Calculated properties

Al6SnAu [P4/nmm], 2 + 2 superlattice by r²SCAN => volume 17.4 Å^3/atom
Pd2CoNiGe2Si2 [Pm], 1 + 1 superlattice by MACE-MPA-0 (machine-learned potential) => volume 14.1 Å^3/atom
FeMnPdNi [Pmmm] by MACE-MPA-0 (machine-learned potential) => volume 13.2 Å^3/atom
tetragonal InGaAl2P4 [P-4m2], SL with (m, n) = (1, 1) by PET-MAD-S 1.6 (machine-learned potential) => volume 21.7 Å^3/atom
Hf4Pt2AlGa [Pmmm], 2 + 2 superlattice by PBEsol => volume 17.6 Å^3/atom
FeCoPtNi [Pmmm] by PET-OMat-S (machine-learned potential) => volume 12.4 Å^3/atom
trigonal In3GaTeSeS2 [P3m1], SL with (m, n) = (1, 1) by PBE+D3(BJ) => volume 27.9 Å^3/atom
AlGaSb2 [P3m1], 4 + 4 superlattice by r²SCAN => volume 29.2 Å^3/atom
tetragonal KLaTiRuO6 [P4mm], SL with (m, n) = (1, 1) by MACE-MPA-0 (machine-learned potential) => volume 12.5 Å^3/atom
orthorhombic Sc2ZrAs2SeS [Pmmm], SL with (m, n) = (1, 1) by MACE-MPA-0 (machine-learned potential) => volume 22.0 Å^3/atom
Ti4Si2PbGe [Pmmm], 2 + 2 superlattice by PET-MAD-S 1.6 (machine-learned potential) (remark: doubtful: the cells may differ in a second way, such as a distortion that only some of them made, so their differences needn't come from the stated change) => volume 17.0 Å^3/atom
InAlAsP [Pmm2] by PBEsol => volume 24.0 Å^3/atom
Sr2SeSO6 [P-1], 2 + 2 superlattice by MACE-MPA-0 (machine-learned potential) => volume 15.6 Å^3/atom
orthorhombic K2AgAs [Cmcm] by PET-OMAD-S (machine-learned potential) => volume 28.9 Å^3/atom [measured: K2AgAs (C2221): volume = 29.86 Å³/atom (diffraction)]
monoclinic ZrCl4 [P2/c] by MACE-MPA-0+D3(BJ) (machine-learned potential) => volume 28.4 Å^3/atom [measured: volume = 27.82 Å³/atom (diffraction)]
trigonal SnSi3 [P3m1] by MACE-MPA-0 (machine-learned potential) => volume 24.0 Å^3/atom
tetragonal perovskite KNbO3 by MACE-MPA-0 (machine-learned potential) => volume 13.7 Å^3/atom [measured: volume = 12.98 Å³/atom (diffraction)]
monoclinic BiSb [P21/m], SL with (m, n) = (2, 2) by PET-MAD-S 1.6 (machine-learned potential) => volume 34.3 Å^3/atom
CsSnClIBr [P4/mmm], 1 + 1 superlattice by PBE => volume 42.4 Å^3/atom
monoclinic TaMoAs2 [P21/m] by PBE => volume 17.2 Å^3/atom
rhombohedral SnGeTe2 [R3m], SL with (m, n) = (1, 1) by r²SCAN => volume 30.1 Å^3/atom
tetragonal CoPtGeSi [P4mm] by PET-OMat-S (machine-learned potential) => volume 13.9 Å^3/atom
trigonal TiPtSe2Te2 [P3m1], SL with (m, n) = (2, 2) by PET-MAD-S 1.6 (machine-learned potential) => volume 25.2 Å^3/atom
monoclinic Hf2Zr2CN3 [Cm], SL with (m, n) = (4, 4) by r²SCAN => volume 12.0 Å^3/atom